{"formula": "Pb3ZrHf2O9", "sg": "Cmmm", "xc": "r²SCAN", "volume [Å³/atom]": 14.1}
{"formula": "LaRu2Ge2", "sg": "I4/mmm", "xc": "PW91", "calculated band gap [eV]": 0.00}
{"formula": "LaYAl2O6", "sg": "I-42m", "case": "+1.6% uniaxial strain along [100]", "xc": "PBEsol", "lattice constant c [Å]": 7.509, "density [g/cm³]": 5.951, "mean distance to the nearest neighbour [Å]": 1.994, "shortest distance from Y to its first shell of neighbours [Å]": 2.329, "longest distance from Y to its first shell of neighbours [Å]": 2.673, "mean transverse strain [%]": -0.343}
{"formula": "IrTe2", "sg": "C2/m", "xc": "PBE+D3(BJ)", "density of states within about 0.2 eV of the Fermi level [states/eV per atom]": 0.187, "energy relative to the pyrite structure [meV/atom]": -43.81}
{"formula": "MgSiN2", "sg": "R3m", "case": "+3% biaxial strain in the (0001) plane, other dimensions held", "xc": "rSCAN", "remark": "doubtful", "hole mass (harmonic mean over directions) [m_e]": 0.940}
{"formula": "Nb3V3Sn2", "sg": "R32", "case": "+1.6% biaxial strain in the (0001) plane, other dimensions held", "xc": "LDA", "calculated band gap [eV]": 0.00}
{"formula": "β′-AgCd", "xc": "r²SCAN", "volume [Å³/atom]": 18.8, "expt.": "volume = 18.46 Å³/atom (diffraction)"}
{"formula": "W2Nb3", "sg": "Fmmm", "xc": "PET-OMAD-S (machine-learned potential)", "shear modulus (Hill average) [GPa]": 57.46, "Young's modulus (Hill average) [GPa]": 156.9, "Poisson's ratio (Hill average)": 0.365, "longitudinal speed of sound in a polycrystal [km/s]": 4.596, "transverse speed of sound in a polycrystal [km/s]": 2.117, "elastic Debye temperature [K]": 277.6}